{"formula": "In3GaPAs3", "sg": "P1", "case": "neutral indium on the phosphorus site (In(P)), supercell size: 32 atoms, reference: pure elements", "xc": "r2SCAN", "formation energy E_f [eV]": 2.58}
{"formula": "SrHg2InBi", "sg": "C2/m", "xc": "LDA", "density of states within about 0.4 eV of the Fermi energy [states/eV per atom]": 0.314}
{"formula": "HfSe3", "sg": "P21/m", "case": "Al substituting for Se (site 2 of 3), 1 in 24", "xc": "r2SCAN+D3(BJ)", "remark": "doubtful", "ΔE_sub [eV]": 0.17}
{"formula": "Au3Ag7Sn", "sg": "P3m1", "xc": "r2SCAN", "length of lattice vector a [Å]": 5.761, "c [Å]": 7.198}
{"formula": "NbW3Se8", "sg": "Pmm2", "xc": "SG4", "density of states within about 0.4 eV of the Fermi energy [states/eV per atom]": 0.294}
{"formula": "SrYIr4", "sg": "F-43m", "case": "zirconium-for-yttrium substitution (Zr(Y)), site fraction 1/4", "xc": "r2SCAN", "density of states within about 0.4 eV of the Fermi energy [states/eV per atom]": 0.700}
{"formula": "L12 TaCo3", "sg": "Pm-3m", "case": "Au substituting for Co, 1 in 24", "xc": "vdW-DF3-opt1", "density of states within about 0.4 eV of the Fermi energy [states/eV per atom]": 1.069}
{"formula": "VFe6Ga", "sg": "P4/mmm", "case": "cadmium-for-gallium substitution (Cd(Ga)), site fraction 1/4", "xc": "PBEsol", "remark": "doubtful", "ΔE_sub [eV]": 2.11}
{"formula": "HfZr2CN2", "sg": "I4/mmm", "xc": "HSE06", "remark": "doubtful: it includes the strain energy of another functional's geometry", "ΔEf [eV/atom]": -1.62}
{"formula": "Cd2ZnS2Te", "sg": "Cm", "xc": "Stillinger-Weber (force field)", "volume per atom [Å^3/atom]": 25.8}
{"formula": "Li2GeF6", "sg": "P42/mnm", "case": "(001) surface, 8.8 Å film", "xc": "r2SCAN", "conduction band minimum below the vacuum level [eV]": 1.48}
{"formula": "(010) Pd2Ni3GeSi3 surface", "sg": "Amm2", "case": "t_film = 16.1 Å", "xc": "PBEsol", "computed energy band gap [eV]": 0.00}
{"formula": "Pb5Cd2Se2Te5", "sg": "Cm", "case": "antimony-for-tellurium substitution (Sb(Te)) (site 4 of 5), site fraction 1/15", "xc": "r2SCAN+rVV10", "remark": "doubtful", "net spin magnetisation per cell [μ_B]": 0.406, "largest local spin magnetic moment μ_spin [μ_B]": 0.073}
{"formula": "reidite (ZrSiO4)", "case": "iridium-for-zirconium substitution (Ir(Zr)), site fraction 1/8", "xc": "HSE12s", "remark": "doubtful", "computed widest band gap in the vicinity of the Fermi level [eV]": 2.438, "expt.": "undoped ZrSiO4 (amorphous): band gap = 6.0 eV"}
{"formula": "Co5NiCu2", "sg": "Pmm2", "xc": "PBEsol", "density of states within about 0.4 eV of the Fermi energy [states/eV per atom]": 1.089, "spin polarization near the Fermi level [%]": -64.55, "largest local spin magnetic moment μ_spin [μ_B]": 1.637}
{"formula": "CaMgGa2", "sg": "P4/mmm", "case": "aluminum-for-gallium substitution (Al(Ga)), site fraction 1/16", "xc": "r2SCAN", "length of lattice vector a [Å]": 3.460, "c [Å]": 7.042, "average distance from the impurity site to the 13 nearest atoms [Å]": 3.156, "ΔV_atom/V_atom [%]": 0.318}
{"formula": "Pd5Ag4Zn", "sg": "P4/mmm", "case": "neutral silver vacancy (V(Ag)) (site 2 of 2), 40-site supercell", "xc": "MS-PBEl", "density of states within about 0.4 eV of the Fermi energy [states/eV per atom]": 0.533}
{"formula": "PbCdSn2Te4", "sg": "C2/m", "case": "(010) surface, 11.1 Å film", "xc": "HISS", "computed energy band gap [eV]": 0.69}
{"formula": "(001) Ti3Ni2Si4 surface", "sg": "C2/m", "case": "t_film = 13.6 Å", "xc": "r2SCAN", "surface energy [J m-2]": 1.69}
{"formula": "PtIBrCl", "sg": "C2", "xc": "r2SCAN", "ΔEf [eV/atom]": -0.47}
{"formula": "4H-SiC", "sg": "P63mc", "case": "lead-for-silicon substitution (Pb(Si)) (site 1 of 2), site fraction 1/36", "xc": "DD-RSH-CAM", "computed widest band gap in the vicinity of the Fermi level [eV]": 3.337, "computed electronic gap between occupied and empty levels [eV]": 3.337, "expt.": "undoped SiC (4H, P63mc): band gap = 3.26 eV (300 K)"}
{"formula": "Ag2CdSiS4", "sg": "Pmn21", "xc": "TASK", "computed widest band gap in the vicinity of the Fermi level [eV]": 2.465, "computed electronic gap between occupied and empty levels [eV]": 2.465, "expt.": "band gap = 2.56 eV (powder, diffuse reflectance)"}
{"formula": "TlSnCl3", "sg": "R-3", "case": "gallium-for-tin substitution (Ga(Sn)), site fraction 1/6", "xc": "HSE06", "remark": "doubtful: it includes the strain energy of another functional's geometry", "ΔE_sub [eV]": 0.76}
{"formula": "TiTa8", "sg": "I4/mmm", "case": "(100) surface, 4.9 Å film", "xc": "PBEsol", "remark": "doubtful", "density of states within about 0.2 eV of the Fermi energy [states/eV per atom]": 0.827}